{"formula": "VTlO2F2", "sg": "P21/m", "xc": "HSE06", "calculated smallest direct band-gap energy Eg,dir [eV]": 3.40, "calculated electronic band gap Eg with SOC included [eV]": 2.82, "calculated min. direct gap (incl. SOC) [eV]": 3.39}
{"formula": "tetragonal thallium monoselenide", "xc": "HSE06", "calculated smallest direct band-gap energy Eg,dir [eV]": 1.07, "calculated electronic band gap Eg with SOC included [eV]": 0.44, "calculated min. direct gap (incl. SOC) [eV]": 0.90, "observed": "smallest direct gap = 1.05 eV (along c, polarised optical measurement), band gap = 0.74 eV (298 K)"}